| crystal | symmetry | system | method | remark | result | measured |
|---|---|---|---|---|---|---|
| ordered W$_{0.5}$Mo$_{0.5}$O$_3$ | R3m, no. 160 | pressurized to 6 GPa | MACE-MPA-0 (machine-learned potential) | - | cell volume per atom 14.0 Å^3/atom | - |
| rocksaline MgMoN$_2$ | - | pressurized to 12 GPa | PBEsol | - | polycrystalline shear modulus in the Voigt-Reuss-Hill approximation 224.8 GPa; VRH-averaged elastic modulus E 544.7 GPa; elastic stiffness constant C$_{11}$ 644.9 GPa; elastic stiffness constant C$_{12}$ 203.4 GPa; elastic stiffness constant C$_{13}$ 134.4 GPa | - |
| Al4GaInN3P3 | Cm, #8 | -3% uniaxial strain along [100] | r²SCAN0+SOC | - | calculated minimum vertical band gap 2.382 eV; ΔE vs. the undeformed cell 8.065 meV per atom; σ (uniaxial, tension positive) -5.455 GPa | - |
| CaF$_2$ | P$\bar{6}$2m, no. 189 | - | PET-OMAD-S (machine-learned potential) | - | cell volume per atom 12.0 Å^3/atom | CaF2 (Fm-3m): volume = 13.59 Å³/atom (298 K, diffraction) |
| Al$_5$N$_2$P$_3$ | R3m, no. 160 | -2.4% [11$\bar{2}$0] uniaxial strain | HSE06 | - | cell volume per atom 15.9 Å^3/atom | - |
| PtIn$_2$ | I4/mcm, no. 140 | - | LDA (VWN) | doubtful | density of states within about 0.2 eV of the Fermi energy 0.373 states/eV per atom | - |
| MgTa$_2$Se$_6$ | Imm2, no. 44 | - | r2SCAN | - | enthalpy of formation -0.76 eV per atom | - |
| MgIn2Se2S2 | P1 | - | PBEsol | - | longitudinal wave speed c$_L$ in a polycrystal 3.394 km/s; isotropic aggregate V$_S$ 1.883 km/s; Θ$_D$ (elastic) 209.8 K | - |